Relaxed structures from a DFT study of Li on Al's site in Y3Al5O12 (Ia-3d)

They can include metastable forms and reference structures, such as a clean host or a free molecule. Learned potentials proposed many of the starting structures, and made any amorphous part.

A periodic cell (Al19LiO48Y12, charge -2), relaxed in r2SCAN with forces of up to 0.12 eV/Å left:
80
Lattice="6.0052 6.0052 -6.0052 6.0052 6.0052 6.0052 6.0052 -6.0052 -6.0052" pbc="T T T"
Li 12.004 -0.002 -12.003
O 11.624 0.726 -10.09
Al 10.51 0.016 -8.971
O 13.242 2.418 -8.64
O 9.347 1.211 -8.373
Al 12.019 3.006 -7.526
O 8.437 3.379 -7.212
O 7.786 -0.402 -6.607
O 6.739 -4.075 -6.39
O 11.414 1.78 -6.407
O 12.602 4.216 -6.377
Al 9.014 -1.521 -6.004
Al 6.007 0 -6.006
Y 9.001 1.491 -6.001
Al 9.047 4.502 -5.988
Y 15.087 4.53 -6.01
O 6.653 1.767 -5.637
O 10.224 -0.371 -5.423
O 13.78 6.376 -5.361
O 7.933 5.619 -5.277
O 8.431 -2.631 -4.776
O 14.416 2.641 -4.785
O 9.648 3.339 -4.795
Y 6.008 -3.081 -4.529
Al 5.989 2.962 -4.505
Y 12.018 2.993 -4.518
O 6.379 -0.59 -4.219
O 12.379 0.643 -4.238
O 11.614 5.405 -4.226
O 8.649 1.22 -3.602
O 15.391 4.798 -3.575
O 9.381 7.235 -3.586
O 7.212 3.572 -3.381
O 13.234 8.408 -3.365
O 4.796 2.363 -3.34
Y 7.482 6.004 -3.079
Al 3.004 -3.002 -3.003
Y 4.518 -0.007 -2.996
Al 7.526 -0.006 -3.009
Al 3.004 3 -3.004
Al 9.011 3.001 -3.004
Al 10.494 6.009 -3
Y 13.503 6.009 -3.013
Y 10.537 0 -2.928
O 13.223 3.64 -2.668
O 4.786 -2.406 -2.642
O 10.809 2.431 -2.627
O 8.64 -1.231 -2.424
O 2.628 1.203 -2.433
O 9.372 4.783 -2.406
O 6.407 0.598 -1.782
O 5.639 5.359 -1.772
O 11.642 6.591 -1.79
Y 6.002 3.011 -1.493
Al 12.032 3.042 -1.502
Y 12.012 9.081 -1.475
O 8.372 2.665 -1.212
O 3.603 3.362 -1.224
O 9.588 8.635 -1.233
O 10.089 0.386 -0.727
O 4.238 -0.372 -0.646
O 7.796 6.374 -0.587
O 11.368 4.236 -0.369
Al 6.007 -0.001 -0.002
Y 2.931 1.475 0.001
Al 8.972 1.502 -0.018
Y 9.017 4.514 -0.009
Al 6.006 6.004 -0.003
Al 9.005 7.524 -0.005
O 5.42 1.787 0.369
O 6.606 4.223 0.399
O 11.279 10.08 0.385
O 10.231 6.404 0.598
O 9.583 2.627 1.205
Al 6.003 2.997 1.518
O 8.672 4.794 2.362
O 4.777 3.582 2.631
Al 3.005 3.002 3.001
Al 7.508 5.986 2.963
O 6.392 5.274 4.077

A periodic cell (Al19LiO48Y12), relaxed in r2SCAN with forces of up to 0.18 eV/Å left:
80
Lattice="6.0052 6.0052 -6.0052 6.0052 6.0052 6.0052 6.0052 -6.0052 -6.0052" pbc="T T T"
O 11.233 0.693 -10.439
Al 10.396 -0.015 -8.979
O 13.178 2.365 -8.717
O 9.318 1.231 -8.398
Al 12.013 3.001 -7.535
O 8.405 3.406 -7.202
O 7.781 -0.398 -6.633
O 11.406 1.782 -6.423
O 12.622 4.201 -6.386
O 6.76 -4.049 -6.329
Al 9.006 -1.51 -6.029
Y 8.977 1.504 -6.036
Al 9.065 4.498 -5.973
Al 12.012 5.987 -6.02
Y 15.101 4.468 -5.922
O 6.655 1.749 -5.651
O 10.251 -0.366 -5.499
O 13.797 6.343 -5.4
O 7.924 5.61 -5.274
O 14.425 2.629 -4.799
O 9.661 3.319 -4.787
O 8.444 -2.563 -4.74
Y 6.025 -2.911 -4.559
Al 6.003 2.926 -4.503
Y 12.012 2.99 -4.525
O 12.415 0.636 -4.314
O 6.386 -0.603 -4.208
O 11.621 5.395 -4.23
O 8.663 1.175 -3.646
O 15.328 4.761 -3.565
O 9.373 7.22 -3.591
O 7.238 3.521 -3.356
O 13.229 8.425 -3.391
O 4.786 2.357 -3.343
Y 10.544 -0.092 -3.232
Y 7.552 5.92 -3.105
Al 2.982 -2.93 -2.972
Y 4.484 0.003 -2.99
Al 7.529 -0.004 -2.979
Al 9.042 2.93 -2.992
Al 10.5 6.003 -3.01
Y 13.453 5.996 -2.987
Al 9.013 8.989 -3
O 13.199 3.612 -2.672
O 4.786 -2.37 -2.623
O 10.812 2.305 -2.6
O 2.601 1.223 -2.394
O 9.37 4.76 -2.426
O 8.712 -1.149 -2.303
O 5.667 5.46 -1.92
O 6.386 0.608 -1.788
O 11.621 6.617 -1.797
Y 5.997 2.956 -1.508
Al 12.028 2.997 -1.501
Y 11.99 9.073 -1.491
O 8.48 2.551 -1.175
O 3.622 3.365 -1.218
O 9.57 8.641 -1.245
O 7.812 6.378 -0.664
O 4.237 -0.365 -0.627
O 11.366 4.251 -0.415
Li 0.228 -0.084 -0.138
Al 6.041 6.034 -0.089
Y 2.957 1.49 0.026
Y 9.02 4.543 -0.029
Al 12.007 6.017 -0.016
Al 9.009 7.51 -0.025
Al 8.938 1.588 0.22
O 10.415 0.503 0.331
O 6.599 4.225 0.312
O 5.431 1.776 0.364
O 11.306 10.05 0.383
O 10.229 6.394 0.595
O 9.572 2.793 1.28
Al 6.012 3.009 1.479
O 8.629 4.84 2.4
O 4.774 3.58 2.59
Al 7.476 6.029 2.977
Al 8.987 8.983 3.02
O 6.269 5.349 4.044

A periodic cell (Al19LiO48Y12, charge +2), relaxed in r2SCAN with forces of up to 0.33 eV/Å left:
80
Lattice="6.0052 6.0052 -6.0052 6.0052 6.0052 6.0052 6.0052 -6.0052 -6.0052" pbc="T T T"
O 11.624 0.724 -10.091
Al 10.489 0.037 -8.964
Al 14.996 3.007 -8.982
O 13.237 2.448 -8.64
O 9.296 1.232 -8.398
Al 12.007 2.992 -7.515
O 8.288 3.402 -7.27
O 7.772 -0.403 -6.625
O 11.38 1.77 -6.413
O 12.623 4.183 -6.38
Al 12.008 0.011 -6.054
Y 8.965 1.491 -6.057
Al 8.972 -1.526 -6.013
Al 6.031 -0.024 -5.965
Al 8.995 4.491 -6.016
Al 11.997 5.937 -6.041
Y 15.031 4.443 -5.943
O 6.635 1.739 -5.628
Li 6.161 5.599 -5.459
O 10.188 -0.375 -5.404
O 13.834 6.243 -5.401
O 7.971 5.672 -5.255
O 8.38 -2.672 -4.804
O 14.409 2.624 -4.786
O 9.591 3.314 -4.843
Y 11.956 3.011 -4.563
Y 5.949 -3.06 -4.476
Al 5.979 2.926 -4.495
O 12.358 0.654 -4.255
O 6.392 -0.631 -4.185
O 11.622 5.386 -4.239
O 8.604 1.21 -3.606
O 15.4 4.78 -3.576
O 9.427 7.269 -3.578
O 4.777 2.351 -3.352
O 7.192 3.594 -3.389
Y 10.458 0.022 -3.208
Al 3.017 -2.949 -2.985
Y 4.522 -0.001 -2.989
Al 7.507 -0.012 -2.951
Al 3.013 2.998 -2.983
Al 8.945 2.999 -3.033
Y 13.499 5.91 -2.973
Al 10.505 6.005 -3.02
Y 7.508 6.058 -3.002
O 10.702 2.398 -2.67
O 13.187 3.611 -2.676
O 4.777 -2.401 -2.62
O 2.638 1.249 -2.379
O 9.387 4.769 -2.398
O 8.727 -1.155 -2.325
O 6.365 0.583 -1.765
O 5.623 5.393 -1.777
O 11.657 6.613 -1.804
Al 11.883 3.129 -1.627
Y 5.96 3.056 -1.534
Y 11.929 8.904 -1.454
O 3.593 3.359 -1.204
O 9.586 8.619 -1.227
O 8.259 2.645 -1.071
O 11.68 0.553 -0.974
O 4.234 -0.419 -0.649
O 12.481 1.708 -0.631
O 7.796 6.382 -0.607
O 11.424 4.207 -0.354
Y 9.057 4.562 -0.068
Al 9.012 7.501 -0.001
Y 3.107 1.45 0.051
O 5.43 1.778 0.347
O 11.269 10.034 0.332
O 6.566 4.263 0.371
Al 8.285 1.883 0.54
O 10.247 6.386 0.596
O 9.646 2.711 1.237
Al 5.914 3.063 1.457
O 7.33 2.326 2.241
O 8.599 4.82 2.405
O 4.825 3.653 2.677
Al 7.561 6.129 2.885
O 6.415 5.53 4.22

A periodic cell (Al19LiO48Y12, charge -1, atomic moments summing to 0.9 μB), relaxed in r2SCAN with forces of up to 0.20 eV/Å left:
80
Lattice="6.0052 6.0052 -6.0052 6.0052 6.0052 6.0052 6.0052 -6.0052 -6.0052" pbc="T T T"
O 11.629 0.722 -10.085
Al 10.501 0.011 -8.965
O 13.236 2.42 -8.64
O 9.345 1.212 -8.374
Al 12.014 3.005 -7.516
O 8.428 3.378 -7.214
O 7.787 -0.392 -6.607
O 6.736 -4.073 -6.394
O 11.41 1.782 -6.395
O 12.609 4.214 -6.373
Al 9.013 -1.51 -6.004
Al 6.008 -0.001 -6.006
Y 9.001 1.492 -6.005
Al 9.055 4.491 -5.994
Y 15.06 4.527 -5.997
Li 6.003 6.001 -5.999
O 6.644 1.768 -5.631
O 10.224 -0.368 -5.41
O 13.779 6.379 -5.367
O 7.941 5.624 -5.282
O 8.427 -2.634 -4.782
O 14.419 2.636 -4.789
O 9.648 3.337 -4.793
Y 5.992 -3.058 -4.526
Al 5.995 2.957 -4.49
Y 12.018 2.997 -4.508
O 6.373 -0.598 -4.219
O 12.387 0.639 -4.239
O 11.62 5.405 -4.226
O 8.646 1.217 -3.603
O 15.391 4.797 -3.587
O 9.379 7.229 -3.585
O 7.216 3.586 -3.381
O 13.231 8.41 -3.37
O 4.793 2.363 -3.34
Y 7.485 5.993 -3.051
Al 3.004 -3.004 -3.004
Y 4.512 -0.002 -2.997
Al 7.516 -0.003 -3.009
Y 10.535 0.008 -2.956
Al 3.005 3.002 -3.004
Al 9.01 3.001 -3.004
Al 10.502 6.007 -2.999
Y 13.502 6.007 -3.009
O 13.228 3.641 -2.668
O 4.79 -2.407 -2.641
O 10.804 2.416 -2.627
O 8.64 -1.226 -2.425
O 2.628 1.208 -2.419
O 9.375 4.785 -2.405
O 6.398 0.599 -1.783
O 5.633 5.365 -1.769
O 11.644 6.6 -1.787
Y 6.005 3.011 -1.5
Al 12.025 3.048 -1.52
Y 12.027 9.055 -1.483
O 8.374 2.665 -1.214
O 3.602 3.366 -1.219
O 9.59 8.637 -1.227
O 10.082 0.379 -0.726
O 4.241 -0.376 -0.64
O 7.793 6.373 -0.598
O 11.375 4.233 -0.376
Al 6.008 -0.001 -0.001
Y 2.962 1.476 -0.008
Al 8.966 1.51 -0.014
Y 9.012 4.516 -0.007
Al 6.007 6.004 -0.001
Al 9.007 7.512 -0.004
O 5.411 1.789 0.363
O 6.608 4.222 0.389
O 11.285 10.075 0.382
O 10.233 6.394 0.6
O 9.592 2.628 1.204
Al 6.005 2.998 1.508
O 8.675 4.791 2.364
O 4.782 3.583 2.631
Al 3.004 3.001 3.001
Al 7.522 5.993 2.956
O 6.392 5.282 4.075

A periodic cell (Al19LiO48Y12, charge +1, atomic moments summing to 0.9 μB), relaxed in r2SCAN with forces of up to 0.37 eV/Å left:
80
Lattice="6.0052 6.0052 -6.0052 6.0052 6.0052 6.0052 6.0052 -6.0052 -6.0052" pbc="T T T"
O 11.61 0.739 -10.076
Al 10.481 0.032 -8.968
Al 15.001 3.012 -8.976
O 13.243 2.455 -8.628
O 9.288 1.221 -8.395
Al 12.011 2.998 -7.504
O 8.335 3.38 -7.265
O 7.761 -0.402 -6.622
O 6.746 -4.053 -6.381
O 11.387 1.773 -6.403
O 12.6 4.194 -6.361
Al 12.007 0.011 -6.055
Y 8.96 1.497 -6.061
Al 8.973 -1.524 -6.022
Al 6.014 -0.011 -5.975
Al 9 4.488 -6.008
Al 11.974 5.949 -6.027
Y 15.052 4.464 -5.942
O 6.631 1.761 -5.627
Li 6.132 5.842 -5.607
O 10.187 -0.361 -5.451
O 13.826 6.245 -5.391
O 7.942 5.629 -5.244
O 8.441 -2.613 -4.752
O 14.401 2.64 -4.798
O 9.598 3.312 -4.823
Y 5.968 -3.035 -4.481
Al 5.98 2.959 -4.49
Y 11.951 3.016 -4.525
O 6.384 -0.615 -4.189
O 12.351 0.643 -4.245
O 11.608 5.393 -4.227
O 8.596 1.213 -3.604
O 15.389 4.778 -3.573
O 9.395 7.26 -3.575
O 4.77 2.362 -3.355
O 7.196 3.579 -3.363
Y 10.428 0.015 -3.236
Al 3.042 -2.958 -2.989
Y 4.513 0.003 -2.988
Al 2.993 2.988 -2.993
Al 8.956 3 -3.001
Y 13.487 5.9 -2.968
Y 7.483 6.033 -3.02
Al 10.488 6.01 -3.009
Al 7.495 -0.008 -2.947
O 13.185 3.603 -2.678
O 4.779 -2.391 -2.599
O 10.709 2.406 -2.612
O 2.614 1.222 -2.419
O 9.364 4.777 -2.4
O 8.706 -1.145 -2.304
O 6.354 0.585 -1.761
O 5.614 5.385 -1.78
O 11.65 6.632 -1.809
Y 5.947 3.048 -1.524
Al 11.964 3.032 -1.534
O 11.635 0.243 -1.356
Y 11.937 8.944 -1.443
O 3.572 3.349 -1.213
O 9.59 8.632 -1.219
O 8.245 2.642 -1.056
O 4.211 -0.398 -0.641
O 7.794 6.376 -0.602
O 11.389 4.242 -0.38
Y 9.085 4.553 -0.072
Y 3.004 1.454 0.043
Al 8.999 7.51 -0.004
O 11.283 10.077 0.35
O 5.43 1.778 0.353
O 6.54 4.263 0.382
Al 8.277 1.885 0.555
O 10.241 6.408 0.593
O 9.658 2.691 1.236
Al 5.9 3.056 1.469
O 7.335 2.339 2.243
O 8.649 4.802 2.357
O 4.804 3.636 2.684
Al 7.559 6.061 2.862
O 6.556 5.253 4.16

A periodic cell (Al19LiO48Y12, charge -2), relaxed in r2SCAN with forces of up to 0.17 eV/Å left:
80
Lattice="6.0052 6.0052 -6.0052 6.0052 6.0052 6.0052 6.0052 -6.0052 -6.0052" pbc="T T T"
O 11.64 0.589 -10.234
Al 9.002 -3.005 -8.995
Al 10.51 0 -9.009
O 13.2 2.416 -8.637
O 9.379 1.225 -8.419
Al 11.995 2.996 -7.511
O 8.408 3.362 -7.225
O 7.819 -0.371 -6.593
O 6.605 -4.221 -6.366
O 11.39 1.806 -6.36
O 12.653 4.208 -6.434
Al 9.025 -1.498 -6.013
Al 12.017 0.014 -6.005
Y 9.003 1.501 -6.008
Al 9.011 4.494 -6.009
Y 15.007 4.504 -6.004
Al 6.011 5.992 -6.008
Al 12.027 5.98 -5.986
O 6.648 1.797 -5.578
O 10.234 -0.366 -5.401
O 7.783 5.608 -5.429
O 13.825 6.377 -5.42
O 8.367 -2.574 -4.801
O 14.414 2.643 -4.787
O 9.592 3.367 -4.783
Y 6.012 -3.005 -4.502
Al 5.989 3.009 -4.501
Y 11.985 3.09 -4.494
O 11.756 5.309 -4.279
O 6.368 -0.595 -4.216
O 12.378 0.591 -4.216
O 9.264 7.28 -3.699
O 8.646 1.212 -3.599
O 15.385 4.779 -3.593
O 4.78 2.396 -3.369
O 7.194 3.59 -3.375
O 13.236 8.43 -3.401
Y 4.5 -0.001 -3.003
Al 7.507 0 -3.004
Y 10.515 0 -3.004
Al 8.992 3.023 -2.978
Y 7.608 6.007 -3.005
Li 10.512 6.016 -3.003
Y 13.411 6.004 -3.005
O 4.78 -2.397 -2.637
O 10.789 2.397 -2.618
O 13.236 3.58 -2.606
O 8.647 -1.212 -2.409
O 2.636 1.212 -2.412
O 9.261 4.729 -2.306
O 6.368 0.594 -1.791
O 5.636 5.415 -1.78
O 11.756 6.701 -1.728
Y 6.011 3.004 -1.503
Al 12.008 3 -1.493
Y 11.986 8.922 -1.514
O 8.366 2.574 -1.206
O 3.624 3.356 -1.198
O 9.592 8.644 -1.224
O 4.224 -0.385 -0.606
O 10.234 0.365 -0.607
O 7.783 6.402 -0.58
O 11.428 4.225 -0.364
Y 9.033 4.515 -0.086
Al 9.025 1.498 0.006
Al 12.027 6.03 -0.022
Al 9.011 7.516 0.001
Y 3.028 1.489 0.087
O 5.422 1.779 0.363
O 6.605 4.221 0.358
O 11.39 10.204 0.353
O 10.229 6.391 0.604
O 9.63 2.649 1.196
Al 6.003 3.005 1.491
O 8.641 4.793 2.412
O 4.784 3.608 2.616
Al 2.987 2.982 2.977
Al 9.002 3.004 2.988
Al 7.506 6.005 3.002
O 6.372 5.414 4.214

A periodic cell (Al19LiO48Y12), relaxed in r2SCAN with forces of up to 0.15 eV/Å left:
80
Lattice="6.0052 6.0052 -6.0052 6.0052 6.0052 6.0052 6.0052 -6.0052 -6.0052" pbc="T T T"
O 11.652 0.594 -10.218
Al 10.512 -0.008 -9.005
Al 9.011 2.993 -9.006
O 13.227 2.402 -8.638
O 9.375 1.208 -8.404
Al 12.006 2.982 -7.505
O 8.408 3.361 -7.213
O 7.802 -0.378 -6.592
O 6.615 -4.222 -6.365
O 11.404 1.784 -6.366
O 12.651 4.207 -6.422
Al 9.025 -1.505 -6.013
Al 6.017 0.002 -5.987
Y 9.015 1.496 -6.008
Al 9.017 4.492 -5.997
Y 15.018 4.496 -5.997
Al 6.012 5.996 -5.998
Al 12.023 5.99 -6.018
O 6.645 1.783 -5.58
O 10.232 -0.373 -5.404
O 7.791 5.613 -5.402
O 13.806 6.369 -5.412
O 8.379 -2.588 -4.79
O 14.413 2.63 -4.789
O 9.62 3.366 -4.777
Y 6.012 -3.012 -4.499
Al 5.998 3.008 -4.497
Y 12.009 3.018 -4.497
O 11.743 5.328 -4.291
O 6.372 -0.615 -4.209
O 12.385 0.588 -4.216
O 9.285 7.282 -3.674
O 8.647 1.201 -3.608
O 15.379 4.783 -3.6
O 4.792 2.397 -3.367
O 7.222 3.586 -3.366
O 13.238 8.404 -3.385
Al 9.012 -2.997 -3.01
Y 4.502 -0.007 -2.999
Al 7.511 -0.008 -2.999
Y 10.521 -0.007 -2.999
Al 3.003 2.998 -2.997
Al 9.009 2.98 -2.986
Y 7.58 5.995 -3
Li 10.492 5.987 -2.988
Y 13.449 5.999 -3.002
O 4.793 -2.413 -2.629
O 10.803 2.381 -2.624
O 13.235 3.593 -2.615
O 8.649 -1.216 -2.391
O 2.64 1.211 -2.407
O 9.289 4.711 -2.32
O 6.373 0.599 -1.789
O 5.647 5.394 -1.786
O 11.746 6.672 -1.709
Y 6.01 2.998 -1.497
Al 12.013 2.994 -1.494
Y 12.012 8.979 -1.503
O 8.376 2.574 -1.205
O 3.621 3.359 -1.207
O 9.619 8.63 -1.22
O 4.222 -0.383 -0.606
O 10.234 0.358 -0.593
O 7.789 6.384 -0.595
O 11.406 4.217 -0.37
Y 3.014 1.492 0.038
Al 9.025 1.49 0.015
Y 9.015 4.5 -0.03
Al 6.012 6 0.001
Al 9.015 7.504 -0.001
O 5.4 1.775 0.378
O 6.616 4.208 0.368
O 11.404 10.211 0.368
O 10.228 6.375 0.612
O 9.63 2.632 1.213
Al 6.01 2.995 1.501
O 8.646 4.78 2.413
O 4.8 3.611 2.631
Al 7.513 5.998 3.006
O 6.38 5.403 4.223

A periodic cell (Al19LiO48Y12, charge +2, atomic moments summing to 1.8 μB), relaxed in r2SCAN with forces of up to 0.83 eV/Å left:
80
Lattice="6.0052 6.0052 -6.0052 6.0052 6.0052 6.0052 6.0052 -6.0052 -6.0052" pbc="T T T"
Al 12.001 0.015 -11.989
O 11.649 0.627 -10.213
Al 10.5 0.02 -9.018
O 13.29 2.408 -8.657
O 9.358 1.225 -8.398
Al 12.02 3.013 -7.515
O 8.397 3.392 -7.203
O 7.804 -0.377 -6.558
O 6.617 -4.203 -6.388
O 11.409 1.777 -6.409
O 12.551 4.249 -6.334
Al 9.026 -1.509 -5.974
Al 11.987 -0.003 -6.007
Y 9.006 1.513 -6.003
Al 9.017 4.525 -5.988
Y 15.005 4.528 -5.971
Al 6.045 0.023 -5.945
O 6.621 1.796 -5.59
O 10.224 -0.365 -5.377
O 13.72 6.382 -5.405
O 7.848 5.707 -5.332
O 8.492 -2.735 -4.756
O 14.402 2.642 -4.822
O 9.645 3.403 -4.777
Y 5.978 -3.016 -4.525
Y 12.01 2.89 -4.522
Al 5.969 3.023 -4.509
O 6.38 -0.634 -4.219
O 12.363 0.613 -4.214
O 11.462 5.515 -4.249
O 10.457 6.241 -3.697
O 8.64 1.247 -3.639
O 15.364 4.832 -3.643
O 4.747 2.42 -3.391
O 7.182 3.613 -3.389
O 13.214 8.437 -3.394
Y 4.478 0.022 -3.065
Al 2.999 -2.981 -2.988
Al 7.481 0.08 -3.041
Y 10.507 0.063 -2.962
Al 8.965 2.996 -3.017
Al 14.993 3.055 -3.048
Y 7.49 5.965 -2.958
Y 13.529 6.095 -3.006
Al 8.948 -2.753 -2.933
O 4.807 -2.407 -2.653
O 13.168 3.68 -2.7
O 10.786 2.409 -2.634
O 8.596 -1.099 -2.354
O 2.593 1.259 -2.439
O 9.186 4.71 -2.296
Li 10.841 5.235 -2.065
O 6.335 0.668 -1.853
O 5.635 5.401 -1.808
O 11.81 6.717 -1.706
Y 5.971 3.042 -1.522
Al 12.028 2.989 -1.524
Y 12.015 9.025 -1.5
O 3.562 3.415 -1.255
O 9.572 8.636 -1.276
O 8.348 2.612 -1.212
O 4.196 -0.345 -0.671
O 10.206 0.387 -0.573
O 7.761 6.384 -0.596
O 11.394 4.252 -0.449
Al 5.985 0.064 -0.157
Y 2.961 1.508 -0.195
Al 8.974 1.507 0.013
Al 9.001 7.506 -0.031
Y 8.918 4.493 0.062
O 5.34 1.799 0.341
O 6.571 4.224 0.375
O 11.399 10.242 0.359
O 10.216 6.367 0.577
O 9.6 2.636 1.22
Al 5.955 3.002 1.497
O 8.631 4.803 2.411
O 4.737 3.584 2.65
Al 7.49 6.006 3.002
O 6.374 5.435 4.237

A periodic cell (Al19LiO48Y12, charge +4), relaxed in r2SCAN with forces of up to 0.38 eV/Å left:
80
Lattice="6.0052 6.0052 -6.0052 6.0052 6.0052 6.0052 6.0052 -6.0052 -6.0052" pbc="T T T"
O 11.609 0.64 -10.208
Al 10.458 0.01 -9.016
Al 8.99 3.009 -8.972
O 13.277 2.407 -8.654
O 9.329 1.213 -8.375
Al 12.014 3.018 -7.511
O 8.368 3.386 -7.202
O 7.798 -0.391 -6.516
O 6.593 -4.196 -6.386
O 11.441 1.753 -6.419
O 12.558 4.257 -6.339
Al 9.025 -1.544 -5.963
Al 11.99 -0.017 -6.018
Y 9.025 1.487 -6.047
Al 8.987 4.529 -6.002
Y 14.996 4.54 -5.97
Al 6.059 0.043 -5.879
O 6.668 1.803 -5.508
O 10.225 -0.389 -5.378
O 13.717 6.426 -5.436
O 7.817 5.707 -5.336
O 14.4 2.629 -4.835
O 9.622 3.352 -4.827
O 8.483 -2.753 -4.745
Y 5.959 -3.007 -4.523
Y 12.047 2.884 -4.536
Al 6.011 3.071 -4.467
O 6.362 -0.653 -4.186
O 12.38 0.589 -4.237
O 11.448 5.341 -4.228
O 8.631 1.197 -3.655
O 15.327 4.835 -3.653
O 10.313 5.989 -3.709
O 4.778 2.459 -3.37
O 13.198 8.439 -3.379
O 7.271 3.666 -3.34
Al 8.982 2.892 -3.097
Y 13.494 6.117 -3.052
Y 4.478 0.046 -3.026
Al 7.473 0.046 -3.015
Y 10.52 0.021 -2.971
Al 14.991 3.058 -3.045
O 9.491 5.09 -2.956
Y 7.376 6.05 -2.984
Al 8.944 -2.762 -2.93
O 10.772 2.434 -2.669
O 13.171 3.668 -2.679
O 4.784 -2.423 -2.636
O 2.597 1.266 -2.444
O 8.596 -1.116 -2.335
Li 10.893 5.297 -1.881
O 6.352 0.698 -1.832
O 5.602 5.392 -1.811
O 11.866 6.742 -1.63
Y 5.962 3.043 -1.487
Al 12.006 2.994 -1.522
Y 12.001 9.039 -1.488
O 8.496 2.781 -1.255
O 3.575 3.407 -1.251
O 9.586 8.617 -1.286
O 4.187 -0.352 -0.663
O 7.821 6.312 -0.673
O 10.203 0.397 -0.605
O 11.341 4.256 -0.442
Y 2.937 1.502 -0.195
Al 5.977 0.062 -0.139
Al 11.99 0.028 0.012
Al 8.987 1.542 -0.033
Al 9.008 7.497 -0.044
Y 8.892 4.502 0.232
O 5.306 1.768 0.395
O 6.558 4.209 0.391
O 11.409 10.253 0.384
O 10.217 6.372 0.606
O 9.582 2.615 1.246
Al 5.934 2.99 1.518
O 8.631 4.797 2.448
O 4.732 3.604 2.662
Al 7.49 6.017 3.012
O 6.374 5.433 4.239

A periodic cell (Al19LiO48Y12, charge -1, atomic moments summing to 0.9 μB), relaxed in r2SCAN with forces of up to 0.16 eV/Å left:
80
Lattice="6.0052 6.0052 -6.0052 6.0052 6.0052 6.0052 6.0052 -6.0052 -6.0052" pbc="T T T"
O 11.651 0.594 -10.232
Al 10.513 -0.004 -9.015
O 13.215 2.405 -8.656
O 9.376 1.214 -8.42
Al 12.007 2.989 -7.52
O 8.411 3.362 -7.224
O 7.806 -0.365 -6.606
O 6.609 -4.218 -6.375
O 11.4 1.794 -6.375
O 12.646 4.202 -6.428
Al 9.018 -1.495 -6.022
Al 6.017 0.015 -6.006
Y 9.005 1.501 -6.014
Al 9.011 4.497 -6.008
Y 15.014 4.495 -6.011
Al 6.013 5.996 -6.012
Al 12.022 5.986 -6.02
O 6.643 1.797 -5.591
O 10.231 -0.366 -5.413
O 7.789 5.618 -5.417
O 13.81 6.363 -5.416
O 8.378 -2.586 -4.808
O 14.416 2.637 -4.799
O 9.613 3.369 -4.789
Y 6.012 -3.005 -4.52
Al 6.002 3.011 -4.504
Y 12.006 3.037 -4.505
O 11.742 5.326 -4.295
O 6.368 -0.604 -4.217
O 12.382 0.592 -4.221
O 9.28 7.287 -3.689
O 8.65 1.205 -3.613
O 15.38 4.785 -3.606
O 4.791 2.402 -3.372
O 7.212 3.595 -3.37
O 13.236 8.41 -3.393
Al 9.002 -3.001 -3.027
Y 4.497 -0.002 -3.012
Al 7.51 -0.003 -3.01
Y 10.519 -0.004 -3.009
Al 3.002 3.001 -3.003
Al 9.002 2.993 -2.992
Y 7.588 6.002 -3.009
Li 10.509 6.015 -2.998
Y 13.438 6.004 -3.004
O 4.791 -2.408 -2.646
O 10.797 2.392 -2.629
O 13.236 3.596 -2.627
O 8.649 -1.212 -2.407
O 2.642 1.213 -2.414
O 9.282 4.715 -2.33
O 6.369 0.598 -1.801
O 5.645 5.407 -1.791
O 11.746 6.68 -1.722
Y 6.012 3.004 -1.501
Al 12.014 3.003 -1.506
Y 12.005 8.96 -1.511
O 8.377 2.58 -1.209
O 3.619 3.363 -1.211
O 9.61 8.635 -1.23
O 4.223 -0.384 -0.612
O 10.23 0.36 -0.604
O 7.789 6.386 -0.601
O 11.413 4.223 -0.378
Y 9.023 4.506 -0.05
Y 3.014 1.494 0.039
Al 9.018 1.49 0.005
Al 6.013 6.008 -0.006
Al 9.011 7.507 -0.011
O 5.409 1.778 0.361
O 6.611 4.213 0.359
O 11.401 10.211 0.356
O 10.227 6.383 0.601
O 9.624 2.637 1.2
Al 6.008 2.996 1.493
O 8.645 4.787 2.402
O 4.792 3.607 2.617
Al 9.007 3 2.991
Al 7.513 6.003 2.997
O 6.375 5.408 4.209
